Calculated properties

* Ba3S2Te (P-3m1, trigonal): PBEsol Debye temperature ΘD from the average sound velocity 220.9 K
* BiCuSeO (P4/nmm, tetragonal), external pressure of 12 GPa: r2SCAN (remark: without LO-TO splitting) top zone-centre optical mode 470 1/cm
* Mg2NiO3 (Immm, orthorhombic): PBEsol (remark: doubtful) hole eff. mass (directional harmonic avg.) 1.550 m_0
* SrMgPtGe2 (I-4m2, tetragonal), +1.5% equibiaxial strain in (001): PBEsol volume 20 Å^3/atom
* Lu2NbBiO8 (C2, monoclinic): HSE06 theoretical minimum direct band gap 3.206 eV
* KMgAgTe2 (I-4m2): r2SCAN (remark: without LO-TO splitting) top zone-centre optical mode 254 1/cm
* Rh2GaGe (Fm-3m): revTPSS volume 14 Å^3/atom
* LiRhS2 (P-3m1), +1.5% shear strain between [0001] and [1-100]: DD-r2SCANH+SOC theoretical minimum direct band gap 1.935 eV
* Ag2CdGeSe2S2 (C2, monoclinic): PET-MAD-S 1.6+D3(BJ) (machine-learned potential) E_form -0.4 eV/atom
* BaNiZnF6 (P312, trigonal): HSE06 E_form -3.0 eV/atom
* Ti4N (Pm-3m, cubic): r2SCAN calculated density 4.726 g/cm^3, mean nearest-neighbour distance 2.254 Å, a-axis length 4.164 Å, average distance from the Ti site to its first coordination shell 2.657 Å
* Ag2HgGeS3Te (Cm, monoclinic): SevenNet-0 (machine-learned potential) volume 26 Å^3/atom
* Mg2Zn3S3Te2 (R3m, rhombohedral), under uniaxial strain of +2% in the [1-100] direction, other dimensions fixed: CAM-B3LYP (remark: doubtful: the k-mesh, or the interpolation on it, may be too coarse) theoretical minimum direct band gap 4.793 eV
* BeCu2PbSe4 (I-42m): r2SCAN theoretical band-gap energy 0.0 eV
* ZrScRh10 (C2/m, monoclinic), uniaxial strain ∥ [100]: -1.5%: PBEsol (remark: without LO-TO splitting) top zone-centre optical mode 257 1/cm
* Al2Ge (P63/mmc): PBEsol+D3 E_form 0.2 eV/atom
* ScTlSnBr6 (P312, trigonal), under uniaxial strain of +1.5% in the [1-100] direction, other dimensions fixed: PBEsol orientationally averaged electronic relative permittivity εr,∞ 4.624, direction-averaged n(0) 2.150
* SrClBr (P4/nmm, tetragonal): DD-r2SCANH theoretical band-gap energy 7.0 eV
* RaCd2Sb2 (P-3m1, trigonal), external pressure of 4 GPa: PBEsol lowest Γ-point phonon frequency excluding acoustic modes (imaginary reported as negative) 41.28 1/cm
* D03 Fe3Ga (Fm-3m), at 2 GPa: LDA volume 11 Å^3/atom; vs observed: Fe3Ga (Pm-3m) at ambient pressure: volume = 12.67 Å³/atom (diffraction)
* RuSi4P4 (P1, triclinic): BLYP E_form -0.3 eV/atom
* GaAlS3 (Cc): PBEsol ε(0) 10
* Be2Zn2STe3 (P-4m2, tetragonal): MACE-MPA-0 (machine-learned potential) G_Hill 23.92 GPa, modulus of elasticity (Hill average) 62.89 GPa, single-crystal elastic constant C11 92.25 GPa, single-crystal elastic constant C12 24.49 GPa, single-crystal elastic constant C13 46.99 GPa, single-crystal elastic constant C33 91.50 GPa
* TiNiCuIn (F-43m, cubic): HSEsol single-crystal elastic constant C44 89.50 GPa, polycrystalline Poisson's ratio ν (Hill average) 0.336, polycrystalline longitudinal sound velocity 5.295 km s⁻¹, polycrystalline transverse sound velocity 2.632 km s⁻¹, Debye temperature ΘD from the average sound velocity 365.1 K
* TiSn3S7Se (R3m): r2SCAN E_form -0.7 eV/atom
* Rb2PdF6 (P-3m1): vdW-DF2 E_form -2.4 eV/atom
* Ga4AsPSb2 (I-4, tetragonal): LDA theoretical band-gap energy 0.5 eV
* SrGa3Al4 (P4/mmm, tetragonal): N12 E_form -0.2 eV/atom
* Hf2PtSe3STe2 (Cm, monoclinic): rVV10 lowest Γ-point phonon frequency excluding acoustic modes (imaginary reported as negative) 22.58 1/cm
* CGe2Si5 (I-42m): TPSS (remark: doubtful: it includes the strain energy of another functional's geometry) E_form 0.1 eV/atom
* TlInF2 (Imma, orthorhombic): HSE12s theoretical band-gap energy 2.1 eV
* La2SeF2Cl2 (R-3m, rhombohedral), uniaxial strain ∥ [1-100]: +2.4%: r2SCAN+D3(BJ) volume 23 Å^3/atom